Simulation summary

According to HSE06, rhombohedral La₄Fe₂GaAlO₁₂ (space group R32) has a volume per atom of 12 Å³ per atom. In experiments on NaCrGe2O6 (C2/c), the volume is 11.41 Å³/atom (295 K, diffraction). At the r2SCAN+U level, monoclinic NaCrGe₂O₆ (space group C2/c) shows a volume per atom of 11 Å³ per atom.